Simulation summary

SrBi3 (space group Pm-3m, cubic) | PBEsol | ΔHf -0.49 eV per atom
BaSc2SnO6 (space group R32, rhombohedral) | HSEsol | calculated direct gap Eg,dir 2.522 eV
NaBiTi2O6 (space group Cmm2, orthorhombic), at a pressure of 4 GPa | LDA | mean atomic volume 11.3 Å³ per atom
NiCuAl3 (space group P3m1, trigonal), at a pressure of 10 GPa | PBEsol | mean atomic volume 13.1 Å³ per atom
CsRbGe2Cl6 (space group Pm, monoclinic), -1.6% uniaxial deformation along [100] | SevenNet-0 (machine-learned potential) | total energy per atom referenced to zero strain 0.350 meV/atom | uniaxial stress (tension positive) -0.190 GPa
CsCeO2 (space group P4/mmm, tetragonal), -1% uniaxial deformation along [001] | r²SCAN (remark: doubtful) | density of states within about 0.2 eV of the Fermi energy 0.362 states/eV per atom | degree of spin polarisation around EF 74.56 %
LaCo2Al3 (space group Cmcm, orthorhombic) | PBE | magnetization M 0.00 μ_B/atom
GeSi5 (space group P3m1, trigonal) | GFN1-xTB (tight binding) (remark: without LO-TO splitting) | ω_max(Γ) 442 1/cm
AgIn5S8 (space group F-43m, cubic), (001) plane strained biaxially by +2% | PBEsol | mass per unit volume 4.895 g/cm^3 | average nearest-neighbor distance 2.515 Å | smallest first-neighbour distance of sulfur 2.475 Å | maximum first-shell bond length around sulfur 2.717 Å | lattice strain perpendicular to the (001) planes -2.973 %; vs measured: unstrained Ag0.5In2.5S4 (alloy, spinel, Fd-3m): density = 4.92 g/cm³ (X-ray density)
In4C2Ge (space group R3m, rhombohedral), at a pressure of 3 GPa | r²SCAN (remark: doubtful) | density of states at the Fermi level 0.268 states/eV per atom
ordered ZrS1.5Se0.5 (space group P3m1, trigonal) | PBE+D3(BJ) | second-order elastic constant C13 9.14 GPa | second-order elastic constant C33 46.21 GPa | second-order elastic constant C44 12.89 GPa | Voigt-Reuss-Hill Poisson ratio ν_VRH 0.215
ordered Hf0.4Zr0.6N (space group R-3m, rhombohedral) | PBEsol (remark: doubtful: it includes the strain energy of another functional's geometry) | ΔHf -1.96 eV per atom
CdMnTe2 (space group P3m1), at 1.5 GPa | PET-OMat-S (machine-learned potential) | mean atomic volume 32.8 Å³ per atom
AuTl3 (space group Pm-3n) | r²SCAN | mean atomic volume 26.9 Å³ per atom
ordered Zr0.5Ti0.5O2 (space group P21/m, monoclinic), at a pressure of 3 GPa | GLLB-SC (remark: doubtful: the cell's symmetry or starting geometry may have kept it from a lower structure) | electron band mass 1.57 mₑ
SnV2S6, isolated sheet | WC | work function Φ 5.87 eV
YAlSi2O7 (space group C2, monoclinic) | MACE-MPA-0 (machine-learned potential) | ΔHf -3.19 eV per atom
ordered Sn0.5Ge0.5Te (space group C2/m, monoclinic), C2/m ordering | PET-MAD-S 1.6 (machine-learned potential) | ΔHf -0.13 eV per atom
LaLuO3 (space group P3m1, trigonal) | PBEsol | ΔHf -3.59 eV per atom
calcite LuBO3, (0001) plane strained biaxially by -1% | r²SCAN | orientationally averaged effective hole mass (harmonic average) 1.318 mₑ | total energy per atom referenced to zero strain 2.479 meV/atom | direction-averaged in-plane stress σip (positive for tension) -2.996 GPa
K2NaGaAs2 (space group Ibam), -2% biaxial strain in the (001) plane | PET-OMat-S (machine-learned potential) | mean atomic volume 27.6 Å³ per atom; vs measured: unstrained K2NaGaAs2 (Ibam): volume = 27.31 Å³/atom (diffraction)
Ca6MnN5 (space group P63/mcm), spins alternating (0001) planes | HSE06 | calculated band gap Eg 2.43 eV
WMoSTe3 (space group P3m1, trigonal), -2% uniaxial deformation along [1-100] | rVV10 | calculated direct gap Eg,dir 0.730 eV
SnCuO2 (space group P4mm, tetragonal), at a pressure of 3 GPa | LDA (VWN) | density of states within about 0.2 eV of the Fermi energy 0.476 states/eV per atom | ⟨vF⟩ 3.310 10⁵ m/s